DFT results

Compound  Symmetry  System  Theory  Remark  Result  observed
gamma''-NbNi3  I4/mmm  -  DFT-r2SCAN  -  formation energy -0.27 eV per atom  NbNi3 (δ): formation enthalpy -130 kJ/mol, or -0.33 eV/atom
In3AlP4  P-43m  Cu on Al's site  the study of a defect (r²SCAN, against HSE06's band edges, with one trapped carrier's self-interaction removed)  -  defect's formation energy in mid-gap, under the growth that favours it 1.26 eV  -
orthorhombic HgZn3O4  Pmn21, No. 31  V_Zn^{×}, Zn-rich  DFT-r2SCAN  -  formation energy 5.66 eV  -
tetragonal SrTe3O8  P42/m, No. 84  -  DFT-r2SCAN  -  depth of the self-trapped hole's level 1.34 eV; hole self-trapping energy 0.48 eV  -
SnGe23O48  C2  -  r²SCANh  -  formation energy -1.76 eV per atom  -
ZnMn2O6  P-31m  -  r²SCAN+U+rVV10  -  largest atomic moment 2.55 μB; magnetisation 0.54 T; size of the spin polarisation at Fermi level 100 %; lead of parallel spins over the best other order 70.4 meV per magnetic atom  -
BiAuO2  P63/mmc  -  DFT-r2SCAN  -  net magnetic moment 0.00 μB per atom  -
monoclinic ZnMnSi2O6  P21/c, No. 14  -  r²SCAN+U  -  shear modulus 52 GPa; Young's modulus 132 GPa  -
rhombohedral Sc3RhO6  R-3, No. 148  He_i  DFT-r2SCAN  -  change of the cell's net moment with one He atom added 0.00 μB  -
AgCuHgSiS4  I-4  -  r²SCAN+rVV10  -  elongation of the equilibrium shape 1; flatness of the equilibrium shape 1.143; share of the equilibrium shape on its main form of face 55 %; mean surface energy of the equilibrium shape 0.55 J/m²; formation energy of a 5 nm particle -0.360 eV per atom; sphericity of the equilibrium shape 0.94  -
CdZn2Se3  Cc  neutral Se vacancy  r²SCAN+rVV10  -  change of the net moment by a vacancy 0.00 μB  -
tetragonal NaBa4Al2B8O18Cl3  P42nm, No. 102  -  an estimate of Ce³⁺'s light (r²SCAN+U ΔSCF and a learned potential's force constants, scaled to measurement)  -  estimated energy of Ce³⁺'s 5d-4f emission 3.78 eV  -
orthorhombic MnCoSi  Pnma  -  DFT-r2SCAN  -  net magnetic moment 1.32 μB per atom  -
ThNCl  R-3m  -  DFT-HSE06  -  computed least direct gap 3.03 eV; computed band gap with spin-orbit coupling 2.97 eV  ThNCl (P4/nmm): band gap 3.79 eV (UV-vis diffuse reflectance)
TaRu2  Pnma  (012) surface  DFT-r2SCAN  -  surface energy 2.93 J/m²  -
rhombohedral TlPrS2  R-3m, No. 166  -  r²SCAN+rVV10  -  shear modulus 26 GPa; Young's modulus 66 GPa  -
rhombohedral CsClF2  R-3m, No. 166  -  r²SCAN+rVV10  -  density 4.07 g/cm³; energy above competing phases -82 meV/atom; cohesive energy 2.87 eV/atom  -
Lu15Bi16ReO48  P1  (10-1) surface  DFT-r2SCAN  may be polar  surface energy 0.76 J/m²  -
Mg3Al2Si3O12  Ia-3d  -  DFT-r2SCAN  -  net magnetic moment 0.00 μB per atom  -
orthorhombic NaSr2Ga7(010) surface  C222, No. 21  -  DFT-r2SCAN  -  surface energy 0.55 J/m²  -
monoclinic Cu2ZnSiTe3S  Cm, No. 8  Sb_Si  the study of a defect (r²SCAN, against HSE06's band edges)  -  defect's formation energy in mid-gap, under the growth that favours it 0.98 eV; defect's formation energy in mid-gap on its cheapest site, under the growth that favours it 0.98 eV  -
orthorhombic TaNbW(113) surface  Fmm2, No. 42  -  DFT-r2SCAN  -  surface energy 2.73 J/m²  -
orthorhombic MnFeAl2(102) surface  Pmmm, No. 47  -  DFT-r2SCAN  -  surface energy 1.90 J/m²  -
hexagonal ZrAgCd  P63/mmc, No. 194  -  DFT-r2SCAN  -  shear modulus 38 GPa; Young's modulus 102 GPa  -